Computed values

Crystal & Symmetry & Case & Functional & Volume per atom [Å³/atom] & lab value \\
\hline
ZnPdMgCa2 & Imm2 & - & DFT (PBEsol) & 23.3 & - \\
NaCd & Pmmn & +1.2% uniaxial strain along [100] & DFT (PBEsol) & 24.3 & - \\
Pt2PdMo3Si3 & P3m1 & - & DFT (PBE) & 17.6 & - \\
rock-salt muriate of potash & - & - & PBEsol+D3(BJ) & 28.4 & volume 31.08 Å³/atom (298 K, diffraction) \\
NiRuSi & F-43m & - & DFT-LDA & 13.2 & - \\
W2VGe3Si3 & I4mm & - & DFT (PBEsol) & 13.9 & - \\
Al7Cu4Ru & Pmmm & - & MACE-MPA-0 (machine-learned potential) & 16.2 & - \\
Zn3InGaO6 & R3m & - & SevenNet-l3i5 (machine-learned potential) & 12.3 & - \\